DFT results

compound & symmetry & case & method & remark & E_form [eV atom⁻¹] & measured \\
\hline
S3Sb4Te3 & C2/m & - & PET-OMat-S+D3(BJ) (machine-learned potential) & - & -0.19 & - \\
aluminum zinc oxide Al5ZnO8 & F-43m & - & DFT (PBEsol) & - & -2.72 & - \\
SnGe5C2 & P3m1 & - & rev-vdW-DF2 & - & 0.42 & - \\
As2GaIn5N4 & P31m & - & DFT (PBE) & doubtful: it includes the strain energy of another functional's geometry & 0.16 & - \\
intermetallic MnFeAuAl & F-43m & - & DFT (PBEsol) & - & -0.10 & - \\
rubidium cadmium hafnium telluride Rb2CdHfTe4 & P-6m2 & - & PET-OMat-S (machine-learned potential) & - & -0.58 & - \\
Cs2BaSnBr5Cl & Amm2 & - & DFT (PBEsol) & - & -1.74 & - \\
molybdenum nickel phosphide Mo4NiP & P4/mcc & - & DFT (PBE) & - & -0.19 & - \\
iridium phosphide Ir2P & Fm-3m & - & PET-OMat-S (machine-learned potential) & - & -0.41 & - \\
vanadium tin sulfide VSn2S6 & P-3m1 & - & DFT (r2SCAN) & doubtful: it includes the strain energy of another functional's geometry & -0.60 & - \\
MgO & P63mc & - & SevenNet-0 (machine-learned potential) & - & -2.63 & MgO (Fm-3m): formation enthalpy -601.7 kJ/mol (298 K, Kubaschewski thermochemical tables) \\
copper tin oxide CuSnO2 & P4mm & - & DFT-LDA & doubtful: it relaxed to a cell whose proportions differ from the given one's by over 8% & -1.08 & - \\
BLiO4Pb & I-4 & - & DFT (r2SCAN) & - & -1.80 & - \\
intermetallic RhCu2 & I4/mmm & - & MACE-MPA-0 (machine-learned potential) & - & 0.06 & - \\
intermetallic Ir4CoCu4Al7 & Cmm2 & - & DFT-LDA & - & -0.54 & - \\
PbHg3Se2Te2 & R3m & - & PET-MAD-S 1.6 (machine-learned potential) & - & -0.20 & - \\
nickel molybdenum tungsten silicide Ni2MoWSi8 & C222 & - & TPSS & doubtful: it includes the strain energy of another functional's geometry & -0.08 & - \\
wurtzite BeTe & - & - & PET-OMAD-S (machine-learned potential) & - & -0.35 & - \\
copper zinc oxide Cu2ZnO4 & I4_1/a & - & DFT (r2SCAN) & - & -0.86 & - \\
CInZr2 MAX phase & P6_3/mmc & - & DFT (r2SCAN) & - & -0.87 & - \\
hafnium zirconium oxide HfZrO4 & Pmmn & - & MACE-MPA-0+D3(BJ) (machine-learned potential) & - & -3.66 & - \\
HfNaO6ScTi & F-43m & - & MACE-MPA-0 (machine-learned potential) & - & -2.88 & - \\
Zr10AlPb6Sn & P-31m & - & DFT (PBEsol) & - & -0.44 & - \\
NiP2S4 & C2/m & - & DFT (PBE) & - & -0.01 & - \\
CNbSiW & P4/mmm & - & MACE-MPA-0 (machine-learned potential) & - & 0.38 & - \\
CCrNTi & R3m & - & PET-OMat-S (machine-learned potential) & not the ground state & -0.75 & - \\
SnCdO2 & Cm & Cm order with 33% unlike pairs & MACE-MPA-0 (machine-learned potential) & - & -1.26 & - \\
wurtzite GeSi & P6_3mc & - & revTPSS & - & 0.03 & - \\
Ru5Pt & P-6m2 & - & PET-OMAD-S (machine-learned potential) & - & 0.02 & - \\
Al4S2SeTe & P3m1 & - & rVV10 & doubtful: it includes the strain energy of another functional's geometry & -0.72 & - \\
intermetallic Fe3Co2Ni & P-3m1 & - & optB86b-vdW & doubtful: it includes the strain energy of another functional's geometry & 0.03 & - \\
hafnium tungsten carbide HfW3C2 & P6_3/mmc & - & DFT (PBEsol) & - & 0.10 & - \\